{"formula": "CuInTe2", "sg": "I-42d", "case": "-1.5% biaxial strain in the (110) plane, other dimensions held", "xc": "revM06", "theoretical minimum direct band gap [eV]": 2.575, "lab value": "unstrained CuInTe2 (I-42d): band gap 0.95 eV"}
{"formula": "tetragonal CuPtMg4", "sg": "I422", "xc": "hybrid DFT (HSE06)", "remark": "doubtful", "electronic DOS in a window of about ±0.2 eV centered on the Fermi energy [states/eV per atom]": 0.383}
{"formula": "hexagonal PdPtZr2Si2", "sg": "P-6m2", "xc": "PET-OMAD-S (machine-learned potential)", "E_form [eV per atom]": -0.97}
{"formula": "orthorhombic In (indium)", "sg": "Cmcm", "xc": "hybrid DFT (HSE06)", "electronic DOS in a window of about ±0.2 eV centered on the Fermi energy [states/eV per atom]": 0.409}
{"formula": "orthorhombic Zn2MgTe3", "sg": "Cmc21", "xc": "CAM-B3LYP", "mean atomic volume [A^3/atom]": 30.6}
{"formula": "rhombohedral Pb3SnSe3Te", "sg": "R3m", "xc": "hybrid DFT (HSE06)", "theoretical bandgap energy [eV]": 1.39}
{"formula": "orthorhombic LiSb3O4Br2", "sg": "Amm2", "xc": "DFT (PBEsol)", "softest optical mode frequency at q = 0 (negative if unstable) [cm⁻¹]": 67.03, "average electronic part of the relative permittivity": 6.515, "directionally averaged long-wavelength refractive index": 2.552}
{"formula": "cubic MnTiF6 (manganese(II) hexafluorotitanate)", "sg": "Fm-3m", "xc": "DFT (PBEsol)", "mean atomic volume [A^3/atom]": 15.4}